DFT results

| Crystal | Symmetry | System | Functional | Remark | Result | experiment |
|---|---|---|---|---|---|---|
| Y3ScAg2 | P4/mmm | - | DFT (PBEsol) | - | mean atomic volume 24.5 Å3/atom | - |
| La3Ru2Cu4 | C2/m | - | r2SCAN+SOC | - | density of states within about 0.2 eV of the Fermi energy 0.601 states/eV per atom | - |
| CuPS3 | P42/mnm | Se substituting for S (2-fold site), 1 in 24 | HSE06 hybrid DFT | - | calculated largest spacing between adjacent energy levels near the Fermi level 2.250 eV; calculated highest occupied to lowest unoccupied eigenvalue gap 2.250 eV | undoped CuPS3 (P42/mnm): band gap 2.2 eV (298 K, UV-vis diffuse reflectance) |
| AlB2-type ScB2 | - | - | HSE06 hybrid DFT | - | density of states within about 0.4 eV of the Fermi energy 0.222 states/eV per atom | - |
| Sc3In2AlN6 | Amm2 | Pb incorporated on the In sublattice (site 2 of 2), 25% Pb substitution | r2SCAN meta-GGA | doubtful | M_tot per cell 0.333 μ_B; largest local spin magnetic moment μ_spin 0.063 μ_B | - |
| Ir2Zn2B (100) surface | P4/mbm | 8.5-Å-thick slab | DFT-LDA | doubtful: it includes the strain energy of another functional's geometry | specific surface energy 3.19 J/m2 | - |
| Ruddlesden-Popper SrGd2Al2O7 | - | - | MVS | - | largest local spin magnetic moment μ_spin 6.754 μ_B | - |
| La2YRhPd2Sn3 (010) surface | Amm2 | 13.1-Å-thick slab | DFT (PBEsol) | - | specific surface energy 1.23 J/m2 | - |
| V5Co (010) surface | Cmmm | 12.2-Å-thick slab | HISS | doubtful: it includes the strain energy of another functional's geometry | specific surface energy 3.36 J/m2 | - |
| Hf3TiPd2 | P4mm | neutral Pd vacancy (8-fold site), 24 atoms per supercell | vdW-DF | - | density of states within about 0.4 eV of the Fermi energy 0.770 states/eV per atom | - |
| Rb2SnAs2 | Ibam | P incorporated on the As sublattice, 1-in-12 replacement | vdW-DF3-opt1 | doubtful: it includes the strain energy of another functional's geometry | ΔE_sub 0.12 eV | - |
| Ti2RuNi2Al5 (101) surface | P4/mmm | 8.6-Å-thick slab | MACE-MPA-0 (machine-learned potential) | - | specific surface energy 2.20 J/m2 | - |
| Pt5Zn6 | Immm | - | r2SCAN meta-GGA | - | cell parameter a 4.346 Å; lattice parameter b 5.774 Å; length of lattice vector c 13.05 Å | - |
| Fe2Co (110) surface | I4/mmm | 4.0-Å-thick slab | r2SCAN meta-GGA | - | specific surface energy 2.66 J/m2 | - |
| ZrMnGe2 | P4/nmm | - | HSE06 hybrid DFT | - | density of states within about 0.2 eV of the Fermi energy 0.332 states/eV per atom; spin polarization around the Fermi energy 17.28 %; largest local spin magnetic moment μ_spin 3.933 μ_B | - |
| In2Ga2Al2P3N3 | Pmm2 | - | SG4 | doubtful: it includes the strain energy of another functional's geometry | ΔH_mix relative to InGaAlN3 (Pmm2) and InGaAlP3 (Pmm2) 202.8 meV/atom | - |